DFT results

evGW0 from r2SCAN run on Zn₂TaN₃ in Cmc2₁, #36 finished: minimum direct band gap (evGW0) = 4.09 eV
an optimally tuned hybrid with spin-orbit coupling run on sulvanite-type copper vanadium telluride finished: theoretical bandgap energy = 1.0 eV
DFT (r2SCAN) run on Ag2SiO3 in P212121 finished: mean atomic volume = 13 Å³/atom [measured: volume = 13.35 Å³/atom (diffraction)]
DFT (r2SCAN) run on Ta₄AlC₃ MAX phase finished: E_f = -0.7 eV/atom
r2SCAN+rVV10 run on Ga₆Se₇ in P2₁/m, #11, (103)-oriented surface finished: surface energy γ = 0.3 J/m2
DFT (r2SCAN) run on LaMnSbO₆ in P312, #149 finished: rigidity modulus = 61 GPa, Young's modulus of elasticity = 161 GPa
DFT (r2SCAN) run on Sr₂PdO₃ in Immm, #71 finished: mean atomic volume = 15 Å³/atom [measured: volume = 15.05 Å³/atom (diffraction)]
DFT (r2SCAN) run on Zr₄Os₂N in Fd-3m, #227 finished: bulk modulus = 204 GPa